First-principles data

At the rev-vdW-DF2 level, V substituting for W in WTaSeTe3 (P3m1) (1 in 4) shows an a-axis lattice constant of 3.549 angstrom, a lattice parameter c of 13.64 angstrom, a mean dopant–neighbour distance over the 6 closest atoms of 2.624 angstrom and an atomic volume change ΔΩ/Ω_0 of -0.474 %. In the lab, Al2O3 (R-3c) shows a = 4.759, c = 12.991 Å (trigonal, 300 K). At the GGA-PBEsol level, corundum (Al2O3) shows an a-axis lattice constant of 4.780 angstrom and a lattice parameter c of 13.03 angstrom. In the lab, GeO2 (P42/mnm) shows a = 4.407, c = 2.862 Å (powder) and a density of 6.28 g/cm³ (rutile, 298 K). At the GGA-PBE level, tetragonal GeO2 shows an a-axis lattice constant of 4.470 angstrom, a lattice parameter c of 2.894 angstrom, a density ρ of 6.009 g/cm³, a mean nearest-neighbor separation of 1.892 angstrom and a shortest interatomic distance of 1.892 angstrom. At the r²SCAN level, a substitutional I impurity at the S site in CaLa2S4 (I-42d, No. 122) (1/16 substitution) shows an a-axis lattice constant of 8.729 angstrom, a lattice parameter c of 8.889 angstrom, a mean dopant–neighbour distance over the 9 closest atoms of 3.284 angstrom and an atomic volume change ΔΩ/Ω_0 of 2.596 %.